First-principles data

* V3Se2 (I4/mmm), on the lattice of V3Te2: HSE06+D3(BJ) (remark: without LO-TO splitting) highest zone-center phonon frequency 397 cm⁻¹
* Cs2GeP2 (#72), -2.4% isotropic strain within the (100) plane: DFT-PBEsol (remark: without LO-TO splitting) highest zone-center phonon frequency 365 cm⁻¹
* W8Hg (#139), under uniaxial strain of +2.4% in the [001] direction: CHGNet 0.3.0 (machine-learned potential) (remark: without LO-TO splitting) highest zone-center phonon frequency 173 cm⁻¹
* SrAg2GaGe (#44): PET-OMat-S (machine-learned potential) (remark: without LO-TO splitting) highest zone-center phonon frequency 179 cm⁻¹
* Ga3AlSb4 (Amm2), -1.2% uniaxial strain along [001]: DFT-PBEsol (remark: without LO-TO splitting) highest zone-center phonon frequency 320 cm⁻¹
* Sr2CdSb2 (#36), under uniaxial strain of -1% in the [001] direction: DFT-HSE06 (remark: without LO-TO splitting) highest zone-center phonon frequency 154 cm⁻¹
* Zr2SiAsTe2 (#115), +2.25% isotropic strain within the (001) plane: rVV10 (remark: without LO-TO splitting) highest zone-center phonon frequency 314 cm⁻¹
* C15 TaV2 (Fd-3m): DFT-HSE06 (remark: without LO-TO splitting) highest zone-center phonon frequency 320 cm⁻¹
* silver iodide (#164): HSE06+D3 (remark: without LO-TO splitting) highest zone-center phonon frequency 112 cm⁻¹ [experiment: AgI (P63mc): highest zone-centre phonon 112 cm⁻¹ (nanostructure, Raman scattering)]
* Y3Zn (P4/mmm): PET-OMat-S (machine-learned potential) (remark: without LO-TO splitting) highest zone-center phonon frequency 137 cm⁻¹
* Al3InSe4 (#221), under uniaxial strain of +0.8% in the [110] direction: DFT-HSE06 (remark: without LO-TO splitting) highest zone-center phonon frequency 186 cm⁻¹
* KLiMgS2 (#119): MACE-MPA-0+D3(BJ) (machine-learned potential) (remark: without LO-TO splitting) highest zone-center phonon frequency 406 cm⁻¹
* SrZn2SiAs (#107): DFT-PBEsol (remark: without LO-TO splitting) highest zone-center phonon frequency 283 cm⁻¹
* IrB4 (#166): DFT-PBEsol (remark: without LO-TO splitting) highest zone-center phonon frequency 946 cm⁻¹
* Ge2N2O (#36): PET-OMAD-S (machine-learned potential) (remark: without LO-TO splitting) highest zone-center phonon frequency 874 cm⁻¹
* chalcopyrite ZnSnN2 (I-42d), at 2.5 GPa: SevenNet-l3i5+D3(BJ) (machine-learned potential) (remark: without LO-TO splitting) highest zone-center phonon frequency 669 cm⁻¹
* AgAuCdGeTe4 (I-4): PET-MAD-S 1.6 (machine-learned potential) (remark: without LO-TO splitting) highest zone-center phonon frequency 202 cm⁻¹
* SrTe (P63/mmc), at 3 GPa: DFT-r2SCAN (remark: without LO-TO splitting) highest zone-center phonon frequency 177 cm⁻¹
* La6MnZnN2 (#139), +2.4% isotropic strain within the (110) plane: MACE-MPA-0 (machine-learned potential) (remark: without LO-TO splitting) highest zone-center phonon frequency 247 cm⁻¹
* Ti4AuAg (#123): DFT-r2SCAN (remark: without LO-TO splitting) highest zone-center phonon frequency 300 cm⁻¹
* Ta2CrMn2Re (#12): DFT-PBEsol (remark: without LO-TO splitting) highest zone-center phonon frequency 363 cm⁻¹
* ScInS3 (R3c), on the lattice of ScBiS3: DFT-r2SCAN (remark: without LO-TO splitting) highest zone-center phonon frequency 301 cm⁻¹
* Ti2ZnGa (#139): MACE-MPA-0 (machine-learned potential) (remark: without LO-TO splitting) highest zone-center phonon frequency 254 cm⁻¹
* La4Ga4SeS (C2/m): DFT-PBEsol (remark: without LO-TO splitting) highest zone-center phonon frequency 247 cm⁻¹
* Ag2YGaSe4 (#82): PBE0 (remark: without LO-TO splitting) highest zone-center phonon frequency 237 cm⁻¹
* LaRhIn2 (#63): DFT-PBEsol (remark: without LO-TO splitting) highest zone-center phonon frequency 162 cm⁻¹
* Zr2RuHg (#123): DFT-HSE06 (remark: without LO-TO splitting) highest zone-center phonon frequency 229 cm⁻¹
* GeBi2Te4 (#166), under uniaxial strain of -1.5% in the [0001] direction: GFN1-xTB (tight binding) (remark: without LO-TO splitting) highest zone-center phonon frequency 179 cm⁻¹ [experiment: unstrained GeBi2Te4 (R-3m): highest zone-centre phonon 152 cm⁻¹ (single crystal, 300 K, Raman scattering)]
* InGa3Sb2As2 (#38): HISS (remark: without LO-TO splitting) highest zone-center phonon frequency 246 cm⁻¹
* PtNiTe4 (C2/m): optB88-vdW (remark: without LO-TO splitting) highest zone-center phonon frequency 233 cm⁻¹
* Ti6C (#162): DFT-r2SCAN (remark: without LO-TO splitting) highest zone-center phonon frequency 596 cm⁻¹
* Au2Al3 (#164): PET-MAD-S 1.6 (machine-learned potential) (remark: without LO-TO splitting) highest zone-center phonon frequency 277 cm⁻¹